Calculations on Ta<sub>6</sub>Te<sub>3</sub>S [Amm2, no. 38] (under 2 GPa) with MGGAC yield a calculated energy band gap of 0.00 eV.
With GGA-PBEsol, we obtain for Sc<sub>3</sub>CoGaAl<sub>2</sub>SnGe [Ima2, no. 46] a formation enthalpy of -0.68 eV atom⁻¹.
Measurements on unstrained BeO (hexagonal, P63mc) find a refractive index of 1.72 (at 589 nm). Measurements on unstrained BeO (wurtzite, P63mc) find an exciton binding energy of 175 meV. Calculations on wurtzite beryllium monoxide ([11-20], [1-100] shear strain component = +1.8%) with HSE06+BSE yield an electron–hole binding energy of the lowest direct excitonic state of 0.661 eV, an E<sub>opt</sub> (first bright exciton) of 8.958 eV and a refractive index n at 589 nm with electron-hole interaction of 1.791.
Calculations on KNi2IO6 [R3] with vdW-DF2 (remark: not the ground state; doubtful: it includes the strain energy of another functional's geometry) yield a formation enthalpy of -0.83 eV atom⁻¹.
With PET-MAD-S 1.6 (machine-learned potential), we obtain for BaAl2O4 [P6322] (-1.2% uniaxial strain along [0001]) a strain energy E<sub>s</sub> of 1.326 meV/atom and an applied uniaxial stress (σ > 0 for tension) of -2.377 GPa.
Calculations on CrAu<sub>2</sub> [I4/mmm, no. 139] (-1.2% [001] uniaxial strain) with LDA (VWN) yield a N(E) within ~0.4 eV of E<sub>F</sub> of 0.728 states/eV per atom and a largest local spin magnetic moment μ<sub>spin</sub> of 3.261 μ_B.
Calculations on Ti<sub>3</sub>S<sub>3</sub>SeTe<sub>2</sub> [Cm, no. 8] with rev-vdW-DF2 yield a N(E) within ~0.2 eV of E<sub>F</sub> of 0.351 states/eV per atom.
Experiment gives YCu (Pm-3m) a formation enthalpy of -39 kJ/mol. With HSE06 hybrid DFT, we obtain for YCu [Cmcm, no. 63] a formation enthalpy of -0.25 eV atom⁻¹.
Calculations on FeIr<sub>4</sub>Mg<sub>3</sub> [P4/mmm, no. 123] with r2SCAN meta-GGA yield a bulk modulus B of 177 GPa.
With GGA-PBEsol, we obtain for MnAuLi [I4mm] a ρ<sub>calc</sub> of 9.643 g/cm³, an average distance from each atom to its closest neighbor of 2.678 Å, a unit cell dimension a of 3.269 Å, a cell length c of 8.343 Å and an average distance from the Li site to its 10 nearest neighbors of 2.716 Å.
With GGA-PBEsol, we obtain for Y3Co7Ni2 [R-3m] a V/N of 13.8 Å^3/atom.
With GGA-PBEsol, we obtain for BiTiF6 [R-3] a V/N of 16.5 Å^3/atom.
Calculations on sanmartinite (zinc tungsten oxide) with GAM (remark: doubtful) yield a harmonic mean of the directional hole effective masses of 2.221 m0.
With OFR2, we obtain for TiRhPtCu [Pmmm, no. 47] (under 6 GPa) a N(E) within ~0.2 eV of E<sub>F</sub> of 0.199 states/eV per atom and an average band velocity magnitude at E<sub>F</sub> of 4.167 10⁵ m/s.
Calculations on LiPd<sub>2</sub>In [Fm-3m, no. 225] with rMS-RPBEl yield a N(E) within ~0.2 eV of E<sub>F</sub> of 0.429 states/eV per atom and an average band velocity magnitude at E<sub>F</sub> of 7.222 10⁵ m/s.
With WC, we obtain for Ti<sub>2</sub>ZnN [R-3m, no. 166] (+2.4% [1-100] uniaxial strain) a N(E) within ~0.2 eV of E<sub>F</sub> of 0.680 states/eV per atom and an average band velocity magnitude at E<sub>F</sub> of 2.735 10⁵ m/s.
Calculations on ScAgHfS<sub>4</sub> [Imma, no. 74] with revPBE0 yield a calculated energy band gap of 2.28 eV.
Calculations on Sc4AgGa2In [R-3m] with PET-OMat-S (machine-learned potential) yield a C<sub>44</sub> of 26.12 GPa, a Poisson's ratio ν<sub>H</sub> in the Hill approximation of 0.330, a longitudinal wave velocity of the polycrystalline aggregate of 4.495 km/s, a transverse elastic wave velocity in the polycrystal of 2.267 km/s and a Θ<sub>D</sub> (elastic) of 277.2 K.
With MACE-MPA-0 (machine-learned potential), we obtain for La<sub>3</sub>Mg<sub>4</sub>Lu [P4/mmm, no. 123] (under biaxial strain of +0.75% in the (001) plane) a strain energy E<sub>s</sub> of 0.476 meV/atom and an avg. in-plane stress (+ = tension) of 0.346 GPa.
Calculations on CrIrTe [Cmcm, no. 63] (under 6 GPa) with HSE06+D3(BJ) yield a N(E) within ~0.2 eV of E<sub>F</sub> of 0.258 states/eV per atom.
Calculations on Co<sub>2</sub>CrGaO<sub>6</sub> [R3, no. 146] (under biaxial strain of +1.6% in the (0001) plane) with GGA-PBEsol yield a unit cell dimension a of 4.934 Å, a cell length c of 12.94 Å, a ρ<sub>calc</sub> of 6.127 g/cm³, an average distance from each atom to its closest neighbor of 1.919 Å, a distance from chromium to the closest atom in its first coordination shell of 1.942 Å and a longest Cr–neighbour distance in the first coordination sphere of 1.969 Å.
Calculations on C<sub>4</sub>OS<sub>5</sub> [Pc, no. 7] (under 2 GPa) with HSE06+D3 yield a m<sub>e</sub>* of 1.35 m0.
With DFT-LDA, we obtain for Hf<sub>2</sub>NbMn<sub>3</sub> [R-3m, no. 166] a N(E) within ~0.2 eV of E<sub>F</sub> of 1.023 states/eV per atom, a near-E<sub>F</sub> spin polarization of 27.05 % and a largest local spin magnetic moment μ<sub>spin</sub> of 0.896 μ_B.
With SevenNet-0 (machine-learned potential), we obtain for Cu2SO3 [P21/c] a V/N of 11.9 Å^3/atom.